Crystal & Space group & System & Functional & Remark & Result & expt. \\
\hline
zircon-type hafnium silicate & - & - & PET-OMAD-S (machine-learned potential) & - & arithmetic mean of the Voigt and Reuss shear moduli 107.6 GPa; VRH Young's modulus 278.0 GPa; C11 418.2 GPa; C12 63.47 GPa; C13 147.3 GPa; C33 471.8 GPa & Young's modulus 297 GPa (powder, nanoindentation) \\
cubic calcium fluoride & - & at 8 GPa & PBEsol & without LO-TO splitting & highest phonon wavenumber at q = 0 (without LO–TO splitting) 361 1/cm & CaF2 (fluorite, Fm-3m) at ambient pressure: highest zone-centre phonon 320 cm⁻¹ (Raman spectroscopy) \\
ScTi₃Ru₄ & Im3̄m & - & PBE & doubtful: it includes the strain energy of another functional's geometry & E_mix (ref. ScRu and TiRu, both Pm3̄m) -8.210 meV per atom & - \\
α-GeTe & R3m & -0.75% biaxial strain in the (0001) plane & PBEsol & - & bulk modulus B 45 GPa & unstrained GeTe (rhombohedral, R3m): bulk modulus 38.7 GPa (ceramic, 300 K, derived from ultrasonic sound velocities) \\